r2SCAN+rVV10 run on ThRu₂ (Fd-3m) finished: density of electronic states g(E) within roughly 0.2 eV on either side of the Fermi level = 1.171 states/eV per atom
LAK run on V₂N (R-3m), on the lattice of Mo2N finished: density of electronic states g(E) within roughly 0.2 eV on either side of the Fermi level = 0.933 states/eV per atom, Fermi-surface average of vF = 2.616 10⁵ m/s
PET-OMat-S (machine-learned potential) run on ordered Cd₀.₅Zn₀.₅S₀.₅Se₀.₅ (P3m1) finished: E_f = -0.66 eV atom⁻¹
MACE-MPA-0+D3(BJ) (machine-learned potential) run on AlB₅N₆ (R32), -1.6% uniaxial strain along [11-20] (remark: doubtful: it relaxed to a cell whose proportions differ from the given one's by over 8%) finished: strain energy per atom = 1.127 meV per atom, axial stress under uniaxial loading (tensile positive) = -5.956 GPa
PET-OMAD-S (machine-learned potential) run on Y₂TlP₃ (P-6m2) (remark: without LO-TO splitting) finished: highest Γ-point phonon frequency = 275 cm^-1
DFT-r2SCAN run on ordered SnS₁.₂₅Se₀.₅Te₀.₂₅ (Cm), +2.25% biaxial strain in the (001) plane, other dimensions held finished: mean nearest-neighbour distance = 2.650 angstrom, minimum distance from Sn to its nearest neighbors = 2.586 angstrom, d_max from Sn to its first coordination shell = 2.910 angstrom
SCAN run on Mg₂PCl (R3m) finished: theoretical direct band gap = 0.595 eV
HSE06@PBE run on Na₂SrGeS₄ (I-42m), +3% uniaxial strain along [001], other dimensions held finished: theoretical direct band gap = 3.599 eV; vs observed: unstrained Na2SrGeS4 (R3c): band gap 3.8 eV (powder, optical absorption edge)